compound	symmetry	case	method	remark	result	experimental value
Ni3Ga2VO8	R-3m	-	r2SCAN	-	largest on-site spin moment 1.650 μ_B	-
PtPdS4	-	sheet, +3% biaxial strain in its plane	PET-MAD-S 1.6 (machine-learned potential)	-	strain energy 16.39 meV atom⁻¹; avg. in-plane σ2D (tension > 0) 2.346 N/m	-
antiperovskite CdCNi3	-	-	PBEsol	without LO-TO splitting	highest-frequency Γ mode without LO–TO splitting 553 1/cm	-
TiRuO4	P-42_1m	+0.5% uniaxial strain along [001]	PBE	-	average DOS within approximately ±0.4 eV of the Fermi level 0.528 states/eV per atom; strain energy 0.137 meV atom⁻¹; uniaxial stress (tension positive) 0.850 GPa	-
NbW3	P4/mmm	-	PBE	-	average DOS within approximately ±0.2 eV of the Fermi level 0.376 states/eV per atom; Fermi-surface average of vF 8.051 10⁵ m/s	-
Ti3CN2	P21/m	-	rSCAN	-	average DOS within approximately ±0.4 eV of the Fermi level 0.354 states/eV per atom	-
In2GaAl2P5	R3m	+2.4% uniaxial strain along [1-100]	r²SCAN+rVV10	-	calculated lowest direct band-gap energy E_dir 1.324 eV	-
Li8GeO6	P6_3cm	-	r2SCAN	-	V/N 9.2 Å³ per atom	volume 9.37 Å³/atom (diffraction)
ScGa5N6	P3m1	-	HSE06	-	calculated lowest direct band-gap energy E_dir 3.535 eV	-
Rb2AuGaH6	Fm-3m	-	PBEsol	-	formation energy from the elements -0.07 eV atom⁻¹	-
rutile HfO2	P42/mnm	-	PBEsol	without LO-TO splitting	highest-frequency Γ mode without LO–TO splitting 799 1/cm	HfO2 (P21/c): highest zone-centre phonon 773 cm⁻¹ (Raman scattering)
SnMoSe4	P-3m1	at 3 GPa	PBE+D3(BJ)	-	average DOS within approximately ±0.4 eV of the Fermi level 0.285 states/eV per atom	-
NbBGe2	P3m1	on the lattice of VBGe2	r2SCAN	-	lowest ω_opt(Γ) (< 0 if imaginary) 144.9 1/cm	-
TiNbN2	P4/mmm	-	PBE	-	V/N 10.3 Å³ per atom	-
Fe3Al	Fm-3m	at 10 GPa	r2SCAN	doubtful; without LO-TO splitting	highest-frequency Γ mode without LO–TO splitting 386 1/cm	-
InGa2Al3P6	Pm	+1% biaxial strain in the (010) plane	PBE	-	directional harmonic mean hole mass ⟨1/mh*⟩⁻¹ 0.315 m_0	-
L10 CoPd	-	-	WC	-	average DOS within approximately ±0.2 eV of the Fermi level 1.237 states/eV per atom; Fermi-surface average of vF 3.281 10⁵ m/s; electron spin polarization in an energy window around EF -77.92 %; largest on-site spin moment 1.869 μ_B	CoPd (alloy, Fm-3m): ordered moment 2 μB (for Co, neutron diffuse scattering)
hcp La	P63/mmc	-1.6% biaxial strain in the (0001) plane	r2SCAN	without LO-TO splitting	highest-frequency Γ mode without LO–TO splitting 60 1/cm	-
Hf4WC5	R-3m	-1% biaxial strain in the (0001) plane	MACE-MPA-0 (machine-learned potential)	-	V/N 11.9 Å³ per atom	-
TiGe3O8	Immm	-	PBEsol	doubtful: it includes the strain energy of another functional's geometry	formation energy from the elements -2.06 eV atom⁻¹	-
FeCo6Pt	P4/mmm	+0.75% biaxial strain in the (110) plane	PET-OMat-S (machine-learned potential)	-	strain energy 1.426 meV atom⁻¹; mean in-plane stress σ∥ (positive = tensile) 2.566 GPa	-
HgZn2Sn	F-43m	-	RPBE	-	V/N 21.5 Å³ per atom	-
Zn2Ta2O7	Fd-3m	-	LDA	-	directional harmonic mean hole mass ⟨1/mh*⟩⁻¹ 1.208 m_0	-
zirconium nitride	P6_3/mmc	+1% uniaxial strain along [0001], other dimensions held	PBEsol+SOC	-	average DOS within approximately ±0.2 eV of the Fermi level 0.399 states/eV per atom; Fermi-surface average of vF 4.517 10⁵ m/s	-
SnGeO4	Cmmm	+4.5% uniaxial strain along [100]	LDA	-	calculated bandgap energy 0.92 eV	-
AlSc2N3	C2/m	C2/m order with 50% unlike pairs	PET-MAD-S 1.6 (machine-learned potential)	-	formation energy from the elements -1.87 eV atom⁻¹	-
VTaN2	P-3m1	-	LDA	-	lowest ω_opt(Γ) (< 0 if imaginary) 224.3 1/cm	-
HgZnSe2	P3m1	+1.6% biaxial strain in the (10-10) plane, other dimensions held	r2SCAN	doubtful: the gap is so narrow that the bands may be crossed or inverted	calculated lowest direct band-gap energy E_dir 0.124 eV	-
hexagonal boron nitride	-	+1% uniaxial strain along [11-20]	HSE06@PBE	-	calculated bandgap energy 4.80 eV	unstrained BN (hexagonal, P63/mmc): band gap 6.4 eV (approximate)
Au2CuInSn4	P2/m	+0.75% uniaxial strain along [100]	r2SCAN	-	calculated bandgap energy 0.00 eV	-
Ta2NbRu3	P4/mmm	-3% biaxial strain in the (001) plane, other dimensions held	PET-OMAD-S (machine-learned potential)	-	strain energy 43.62 meV atom⁻¹; mean in-plane stress σ∥ (positive = tensile) -16.37 GPa	-
L10 iron palladium	-	-	r2SCAN	-	total magnetic moment per atom 1.75 μ_B/atom	Fe0.5Pd0.5 (alloy, Fm-3m): saturation moment per atom 1.604 μB